Calculations on Br substituting for S (next to 3 W) in TaWS2Se2 in P3m1 (1 in 8) with PBE+D3(BJ) yield an a-axis length of 3.294 Å, a c-axis lattice parameter of 12.30 Å, a mean dopant-site bond length (CN = 3) of 2.608 Å and a change in average atomic volume of -0.196 %.

Calculations on VCrSe2 in P-3m1 with PBEsol (remark: not the ground state) yield an a-axis length of 3.631 Å, a c-axis lattice parameter of 5.802 Å, a volumetric mass density of 6.539 g cm⁻³, a nearest-neighbor distance averaged over all atoms of 2.548 Å and a minimum nearest-neighbour distance of 2.547 Å.

Calculations on a substitutional N impurity at the O site (N_{O}) in corundum-type rhodium(III) oxide (dopant: N, 4.17%) with r2SCAN yield an a-axis length of 5.155 Å, a c-axis lattice parameter of 13.83 Å, a mean dopant-site bond length (CN = 4) of 1.993 Å and a change in average atomic volume of -0.190 %.

Calculations on ordered W0.8Mo0.2N in P-6m2 with r2SCAN yield an a-axis length of 2.858 Å and a c-axis lattice parameter of 14.47 Å.

Calculations on Al substituting for Cd in cubic perovskite CsCdF3 in Pm-3m (1 in 7) with PBEsol yield an a-axis length of 4.440 Å and a mean dopant-site bond length (CN = 6) of 1.853 Å.

Calculations on ordered In0.5Ga0.5As0.5Sb0.5 in Pmn21 with PBEsol yield an a-axis length of 4.295 Å, a lattice parameter b of 8.697 Å, a c-axis lattice parameter of 6.042 Å, a volumetric mass density of 5.610 g cm⁻³, a nearest-neighbor distance averaged over all atoms of 2.557 Å and an average distance from Sb to its 4 nearest neighbors of 2.749 Å.

With r2SCAN, we obtain for ScInN2 in P4/mmm an a-axis length of 3.238 Å, a c-axis lattice parameter of 4.623 Å, a volumetric mass density of 6.432 g cm⁻³, a nearest-neighbor distance averaged over all atoms of 2.290 Å and a minimum nearest-neighbour distance of 2.290 Å.

With LDA, we obtain for In2GaAlAs4 in R3m an a-axis length of 4.122 Å and a c-axis lattice parameter of 40.40 Å.

With r2SCAN, we obtain for BeZn3S4 in R3m an a-axis length of 3.721 Å and a c-axis lattice parameter of 36.59 Å.

With PBEsol, we obtain for a substitutional Ge impurity at the Al site (Ge_{Al}) in ordered Ga1.5Al0.5O3 in R3 (1-in-4 replacement) an a-axis length of 4.986 Å, a c-axis lattice parameter of 13.42 Å, a mean dopant-site bond length (CN = 6) of 1.964 Å and a change in average atomic volume of 2.162 %.

Calculations on Ni in Fm-3m with PBEsol yield an a-axis length of 3.462 Å. When it is measured, a = 3.524 Å (cubic).

With r2SCAN+D3(BJ), we obtain for a substitutional Sb impurity at the Se site (Sb_{Se}) in ordered W0.5Mo0.5SSe in P-6m2 (1-in-8 replacement) an a-axis length of 3.232 Å, a c-axis lattice parameter of 12.89 Å, a mean dopant-site bond length (CN = 3) of 2.766 Å and a change in average atomic volume of 1.559 %.

With PBE, we obtain for CuZnS2 in P-4m2 an a-axis length of 3.738 Å and a c-axis lattice parameter of 5.446 Å.

Calculations on zincblende boron phosphide with PBE yield an a-axis length of 4.548 Å, a volumetric mass density of 2.949 g cm⁻³, a nearest-neighbor distance averaged over all atoms of 1.970 Å and a minimum nearest-neighbour distance of 1.970 Å. As measured, it has a = 4.538 Å (zinc blende, single crystal, 100 K, single-crystal XRD) and a density of 2.9 g/cm³ (cubic, 298 K).

With rev-vdW-DF2, we obtain for a substitutional Bi impurity at the Te site (Bi_{Te}) (next to 3 Ti) in TiMoSe2Te2 in P3m1 (1-in-8 replacement) an a-axis length of 3.459 Å, a c-axis lattice parameter of 13.61 Å, a mean dopant-site bond length (CN = 3) of 3.082 Å and a change in average atomic volume of -0.350 %.

Calculations on a (001) film of Ag2Al3 (about 10 Å thick (on the ordered crystal's own axes)) with PBE yield an a-axis length of 3.953 Å, a lattice parameter b of 8.736 Å, a nearest-neighbor distance averaged over all atoms of 2.677 Å and a vertical distance between the top and bottom atoms of 8.266 Å.